Ti8Nb (space group I4/mmm) was studied in r2SCAN+rVV10, where its calculated band gap equals 0.0 eV.
GaSi2Sb (space group I-42d) was studied in HSE06, where its calculated band gap equals 0.8 eV.
SrPd2P2 (space group I4/mmm) was studied in r2SCAN, where its calculated band gap equals 0.0 eV. Measurements on it find a band gap of 0 eV (a metal, no gap).
Within HSE06, Cu2MgSiTeSe3 (space group Cm) is found to have a calculated band gap of 1.8 eV.
K2ZrTe3 (space group P21/c) was studied in r2SCAN, where its calculated band gap equals 0.5 eV.
CuZn2GaSe4 (space group I-4) was studied in HSE06, where its calculated band gap equals 1.7 eV.
Within r2SCAN+rVV10, calcium magnesium nitride (space group P-3m1) is found to have a calculated band gap of 2.8 eV. Experiment gives it a band gap of 3.25 eV (powder, optical reflectance).
Y3GeN (space group P4/mbm) was studied in PBEsol, where its calculated band gap equals 0.0 eV.
trigonal lithium niobate was studied in HSE06, where its calculated band gap equals 5.0 eV. Experimentally, it has a band gap of 3.88 eV (UV absorption edge).
Within PBEsol, Ta5V (space group Cmmm) is found to have a calculated band gap of 0.0 eV.
Ba2ZnO2I2 (space group C2/m) was studied in HSEsol, where its calculated band gap equals 4.7 eV.
Within r2SCAN, Fe12SiB5 (space group Immm) is found to have a calculated band gap of 0.0 eV.
Within HSE06, SrSn2O3 (space group Pnma) is found to have a calculated band gap of 1.4 eV.
Within HSE06, AgMgGaTe3 (space group C2221) is found to have a calculated band gap of 1.8 eV.
Within HSE06, CaBiO3 (space group R3) is found to have a calculated band gap of 2.8 eV.
Within HSE06, Rb2SnO2 (space group P-1) is found to have a calculated band gap of 2.3 eV.
CuGa2AsTe2 (space group I-4m2) was studied in DD-r2SCANH with spin-orbit coupling, where its calculated band gap equals 0.7 eV.
Within r2SCAN, Ca3Nb4O12F2 (space group R-3m) is found to have a calculated band gap of 3.2 eV.
Within HSE06, Li5TaO5 (space group C2/m) is found to have a calculated band gap of 5.4 eV.
wurtzite-kesterite copper zinc silicon sulfide was studied in DD-r2SCANH with spin-orbit coupling, where its calculated band gap equals 3.3 eV. In experiments on Cu2ZnSiS4 (phase not stated), the optical gap is 3.25 eV (300 K, unpolarized light, optical absorption).
GdThTe6 (space group Amm2) was studied in HSE06, where its calculated band gap equals 0.0 eV.
Within TASK, Ba3ZnO4 (space group P21/m) is found to have a calculated band gap of 4.7 eV.
Within r2SCAN, BaSr3Zr4O12 (space group Pm) is found to have a calculated band gap of 4.1 eV.
BiTiNbO6 (space group P1) was studied in HSE06, where its calculated band gap equals 3.8 eV.
Within r2SCAN0, Sr3Nd4O9 (space group Cc) (remark: 4f levels left out) is found to have a calculated band gap of 6.5 eV.
PbZrO4 (space group P2/c) was studied in HSEsol, where its calculated band gap equals 3.6 eV.
lead zinc vanadate hydroxide (space group Pnma) was studied in r2SCAN+U, where its calculated band gap equals 3.2 eV.
Within HSE06, BeCdGe2As4 (space group I-4) is found to have a calculated band gap of 1.0 eV.
Within r2SCAN+rVV10, stannite Cu2CdSiTe4 (space group I-42m) is found to have a calculated band gap of 0.8 eV.
Ca2P2Se6 (space group P21/c) was studied in HSE06, where its calculated band gap equals 3.1 eV.
Within HSE06, SrMg5Sb4 (space group P-3m1) is found to have a calculated band gap of 0.9 eV.
Within HSE06, oldhamite (calcium sulfide) is found to have a calculated band gap of 3.4 eV. Experiment gives CaS (Fm-3m) a band gap of 4.4 eV (indirect).